## Ta₂Nb₂CN₃ (P3m1), (112̄0) slab, 7.5 Å film
DFT-r2SCAN results
D(E) averaged from about 0.2 eV below to about 0.2 eV above EF: 0.510 states/eV per atom

## Nb₃VC₂N₂ (P6̄m2), (112̄0) slab, 3.6 Å film
DFT-PBE results
surface energy: 1.71 J m-2

## MgZnO2 (P3m1), Y substituting for Mg, under -1.5% of biaxial strain in the (0001) plane, 1 in 9
DFT-PBEsol results
energy of substitution: -0.22 eV

## hcp copper, (0001) slab, 6.3 Å film
PW91 results
remark: doubtful: it includes the strain energy of another functional's geometry
surface energy: 1.54 J m-2
lab value: Cu (Fm-3m): mean surface energy = 1.67 J/m² (near melting point)

## Cd₂Sn₂SSe₃ (R3m), neutral Sn vacancy (next to 6 Se), 32-atom cell, from the pure elements
DFT (LDA) results
formation enthalpy: 0.68 eV

## BaSrRuO₄ (I4mm), (100) slab, 3.9 Å film
DFT-PBEsol results
nearest-neighbor distance averaged over all atoms: 2.114 Å
distance between the top and bottom atomic planes of the slab: 2.749 Å
minimum nearest-neighbour distance: 1.923 Å

## IrPtGe2 (Pmn21), (100) surface, 3.7 Å film
rev-vdW-DF2 results
work function φ: 4.88 eV

## luzonite AlGa₃As₄
DFT-PBEsol results
remark: doubtful: it includes the strain energy of another functional's geometry
ΔE_mix vs. F4̄3m AlAs and F4̄3m GaAs: 3.125 meV per atom

## Na₂BaCdSb₂ (Pmc2₁)
SevenNet-l3i5 (machine-learned potential) results
B0: 23 GPa

## zinc-blende aluminium phosphide (F4̄3m)
PBE+D3(BJ) results
V/N: 20.3 Å^3/atom

## Zr2Ta5C7 (P-1), neutral C vacancy (site 1 of 4), 28-atom cell, from the pure elements
PET-OMat-S (machine-learned potential) results
formation enthalpy: 0.62 eV

## cobalt disilicide, film with its surfaces parallel to the (110) planes, about 11 Å thick, with Cu for the outermost Si
RPBE results
magnetic moment per atom: 0.05 μB per atom

## K2NaGaP2 (C2/c), neutral K interstitial, 24-atom cell
DFT-PBE results
remark: doubtful: the moment doesn't fit the electron count, so bands are partly filled on this k-mesh
total spin moment per cell: 0.733 μB
highest spin moment of any atom: 0.054 μB

## La₂FeAlO₆ (R3̄), neutral Fe vacancy, 40-atom cell
DFT-PBEsol results
remark: doubtful
D(E) averaged from about 0.4 eV below to about 0.4 eV above EF: 0.265 states/eV per atom
spin polarization around the Fermi energy: -99.05 %
total spin moment per cell: 6 μB
highest spin moment of any atom: 1.634 μB

## aluminium antimonide (F4̄3m), (110) slab, 8.8 Å film
DFT-PBE results
EA: 4.08 eV
lab value: electron affinity = 3.6 eV ((110) face, photoelectric threshold minus the band gap)

## 2H-tungsten disulphide
r2SCAN+rVV10 results
V/N: 18.1 Å^3/atom
lab value: volume = 17.68 Å³/atom (diffraction)